First-principles data

| Formula | Space group | Theory | Remark | ΔH_f [eV atom⁻¹] | expt. |
|---|---|---|---|---|---|
| HgCdSTe | R3m, no. 160 | MACE-MPA-0 (machine-learned potential) | - | -0.33 | - |
| Al3PSb2 | Pmm2, no. 25 | PET-OMat-S (machine-learned potential) | - | -0.26 | - |
| NbYSr2O6 | C2/m, no. 12 | r2SCAN meta-GGA | - | -3.44 | - |
| SnZn2SiSbP3 | P1, no. 1 | r2SCAN meta-GGA | - | -0.22 | - |
| InTe | Fmm2, no. 42 | rev-vdW-DF2 | - | -0.29 | InTe (I4/mcm): formation enthalpy -71.2 kJ/mol (298.15 K, direct synthesis in a calorimetric bomb) |
| WYN3 | Pm, no. 6 | PET-OMat-S (machine-learned potential) | - | -1.03 | - |
| HfSc3Ti4P4 | I4mm | GGA-PBEsol | - | -1.23 | - |
| MoNb | Pm-3m, no. 221 | DFT-LDA | - | -0.13 | - |
| BiMgNa | R-3m, no. 166 | PET-MAD-S 1.6 (machine-learned potential) | - | -0.51 | - |
| Au2LaSrP2 | P-3m1, no. 164 | r2SCAN meta-GGA | - | -1.10 | - |
| TiNbTa4C6 | C2/m | TM | - | -0.78 | - |
| CaBiBO4 | C2/m | TM | doubtful: it includes the strain energy of another functional's geometry | -2.28 | - |
| HgLiCsTe2 | Cmme, no. 67 | r2SCAN meta-GGA | - | -0.91 | - |
| Ta3NaRb2O9 | P-3m1, no. 164 | MACE-MPA-0 (machine-learned potential) | - | -2.74 | - |
| SrMgTiPt2 | I-4m2 | vdW-DF2 | - | -0.97 | - |
| Cd3Hg2ZnS6 | P3m1 | MS0 | - | -0.49 | - |
| Sc2SbSe | R-3m, no. 166 | GGA-PBEsol | - | -1.33 | - |
| InFe5 | P-3m1, no. 164 | MS2 | doubtful: it includes the strain energy of another functional's geometry | 0.06 | - |
| GaB2NSb2 | P3m1, no. 156 | PBEsol+D4+SOC | - | 0.15 | - |
| TiSc2O5 | Cmc21, no. 36 | GGA-PBEsol | - | -3.35 | - |
| Mg2GeSe4 | I-42m, no. 121 | r2SCAN+SOC | - | -0.95 | - |
| W2Ge3 | I4/mmm | r2SCAN meta-GGA | - | 0.31 | - |
| Hf2TaZr | Fm-3m, no. 225 | MACE-MPA-0 (machine-learned potential) | - | 0.17 | - |
| Ta2ZrNbN4 | Pmm2, no. 25 | vdW-DF3-opt2 | doubtful: it includes the strain energy of another functional's geometry | -1.47 | - |
| Zn3Pd3Mg5Lu | Imm2, no. 44 | GGA-PBEsol | - | -0.42 | - |
| InTa3 | P4/mmm, no. 123 | GGA-PBEsol | - | 0.03 | - |
| HfSi2GeO8 | Cmm2, no. 35 | GGA-PBEsol | - | -2.65 | - |
| Rh3In4 | R-3m | OFR2 | doubtful: it includes the strain energy of another functional's geometry | -0.43 | - |
| NbFePt2 | P4/mmm | GGA-PBEsol | - | -0.49 | - |
| Al3MoTi4 | P4/mmm, no. 123 | BEEF-vdW | - | -0.33 | - |
| Rh3Ag2Sb | P-3m1 | r2SCAN+D3(BJ)-ATM+SOC | - | -0.07 | - |
| PdSnBi2 | Cmmm | r2SCAN meta-GGA | - | 0.00 | - |